DFT results

With evGW0@PBEsol, we obtain for Al3 As3 Ga3 P1 Sb2 (Cm) (uniaxial ε_[100] = +3%, ε_⊥ = 0) a theoretical direct band gap of 1.575 eV.
Calculations on Ag2 Al4 Cu1 (R3m) (under biaxial strain of -3% in the (0001) plane) with HSE06 yield a theoretical energy band gap of 0.00 eV.
With PBEsol+DMFT, we obtain for Fe5Si (P4/mmm) a max. long-lived d moment (PM state) of 2.186 μ_B and a max. d-shell μ_inst of 2.545 μ_B.
Calculations on CrAs2S4 (P-1) with BEEF-vdW yield a total magnetic moment per atom of 0.00 Bohr magnetons per atom.
Calculations on S1 Sb1 Sc1 Te2 (Cm) with PET-MAD-S 1.6 (machine-learned potential) yield a heat of formation of -0.50 eV per atom.
With HSE06, we obtain for ZnTiF6 (zinc hexafluorotitanate) (Fm-3m) a mean atomic volume of 14.8 Å³ per atom.
Calculations on Co2 Hf1 Sc2 Zr2 (P1) with PBEsol yield a mean atomic volume of 18.7 Å³ per atom.
Calculations on θ-dinickel silicide with AM05 yield a density of states N(E) averaged over approximately E_F ± 0.2 eV of 0.566 states/eV per atom.
Experiment gives Ga2TeSe2 (I41md) a volume of 28.26 Å³/atom (diffraction). Calculations on Ga2TeSe2 (P1) with r2SCAN yield a mean atomic volume of 27.6 Å³ per atom.
Calculations on Al5 Mn1 Ni2 (I4/mmm) with LDA (remark: doubtful: it includes the strain energy of another functional's geometry) yield a heat of formation of -0.41 eV per atom.
With r2SCAN+rVV10, we obtain for C5FeS5 (C2/c) (remark: without LO-TO splitting) a highest optical phonon frequency at Γ of 1428 cm^-1.
Calculations on C6H5ClN2 (P-1) with r2SCAN+D3(BJ) yield a heat of formation of -0.08 eV per atom.
With rVV10, we obtain for CoTe (cobalt(II) telluride) (P4/nmm) a mean atomic volume of 21.9 Å³ per atom.
Calculations on Al1 Ga1 In2 N4 (Amm2) (-1% uniaxial deformation along [100]) with B3PW91 yield a theoretical direct band gap of 2.173 eV and a median optical excitation energy of 8.156 eV.
Calculations on Cd1 Cu1 O2 (I-42d) with PBEsol+SOC yield a theoretical energy band gap of 0.00 eV.
Calculations on Ba2 Cu1 Pt1 (R3m) with r2SCAN yield a density of states N(E) averaged over approximately E_F ± 0.2 eV of 0.833 states/eV per atom, a Fermi velocity averaged over the Fermi surface of 3.431 10⁵ m/s, a G_H of 6.78 GPa, a Young's modulus (Voigt–Reuss–Hill average) of 18.21 GPa, a single-crystal elastic constant C11 of 52.18 GPa and a single-crystal elastic constant C12 of 23.23 GPa.
Calculations on C1 Hf1 N1 V1 (R3m) with PBEsol yield an a of 3.076 Å, a length of lattice vector c of 14.93 Å, a crystallographic density D_x of 10.40 g/cm³ and an avg. NN distance r_NN of 2.136 Å.
With r2SCAN, we obtain for Ge1 Sn1 (P6_3mc) a mean atomic volume of 28.7 Å³ per atom.
With SevenNet-0 (machine-learned potential), we obtain for TiWCoCu (Pm) (remark: doubtful: it relaxed to a cell whose proportions differ from the given one's by over 8%) a mean atomic volume of 13.6 Å³ per atom.
Calculations on 2H-CuGaO2 (P63/mmc) (-1% uniaxial strain along [0001]) with MACE-MPA-0 (machine-learned potential) yield an E_strain of 1.237 meV atom⁻¹ and a uniaxial normal stress (compression negative) of -3.450 GPa.
Calculations on Re6 Si1 V5 (Cmmm) with PBEsol+DMFT yield a max. long-lived d moment (PM state) of 0.000 μ_B, a max. d-shell μ_inst of 1.738 μ_B and a m*/m_band of 1.058.
With HSE06, we obtain for Al2 Ca1 O5 Sr1 (Cm) a theoretical energy band gap of 4.92 eV.
Calculations on In1 O3 Si1 (P-31m) with r2SCAN yield a heat of formation of -2.17 eV per atom.
With TM, we obtain for O6 Pb2 Ru1 Ta1 (P4/mmm) (under 5 GPa) a density of states N(E) averaged over approximately E_F ± 0.2 eV of 0.242 states/eV per atom, a spin polarisation in the vicinity of the Fermi level of -73.73 % and a highest spin magnetic moment among all atomic sites of 0.752 μ_B.
Calculations on FeZn2Ag (P4/mmm) with PBEsol yield a total magnetic moment per atom of 0.49 Bohr magnetons per atom.
With r2SCAN+rVV10, we obtain for C4H6N6Se3 (C2/c) a theoretical energy band gap of 1.45 eV.
Calculations on Co2 Ni1 Ti1 (P4/mmm) with AM05 yield a density of states N(E) averaged over approximately E_F ± 0.2 eV of 0.940 states/eV per atom, a Fermi velocity averaged over the Fermi surface of 2.341 10⁵ m/s, a spin polarisation in the vicinity of the Fermi level of -54.72 % and a highest spin magnetic moment among all atomic sites of 0.905 μ_B.
With r2SCAN, we obtain for Ge4 Ir5 Ru1 Ta2 (I4/mmm) (under biaxial strain of +2.4% in the (001) plane) a density of states N(E) averaged over approximately E_F ± 0.4 eV of 0.583 states/eV per atom and a ⟨σ_∥⟩ (tension positive) of 8.500 GPa.
Calculations on Ba3 O1 S4 Si1 (R3m) with r2SCAN+SOC yield a mean atomic volume of 28.1 Å³ per atom.
Calculations on Ba2 Hg1 Mo1 O6 (Fm-3m) with LDA yield a m_e* of 2.73 mₑ.
With vdW-DF-C09, we obtain for Cu2 Pt1 Sc2 (I4/mmm) (-0.8% uniaxial deformation along [110]) a theoretical energy band gap of 0.00 eV.
Calculations on InAlTe2 (Cm) (-1.5% uniaxial strain along [100]) with HSE06 yield a mean atomic volume of 32.4 Å³ per atom.